With DD-r2SCANH, we obtain for ZrSSe [P2_1/m] a calculated energy gap of 1.47 eV. When ZrSSe (alloy, P-3m1) is measured, the band gap is 1.32 eV (optical absorption).

With HISS, we obtain for Zr3Mg5 [I4/mmm] a calculated energy gap of 0.00 eV.

Calculations on LiSrSb [P-6m2] (lattice parameters set to SrLiBi values) with evGW0@r2SCAN yield a calculated energy gap of 1.22 eV.

Calculations on CaPb2F6 [Immm] with HISS+SOC yield a calculated energy gap of 5.99 eV.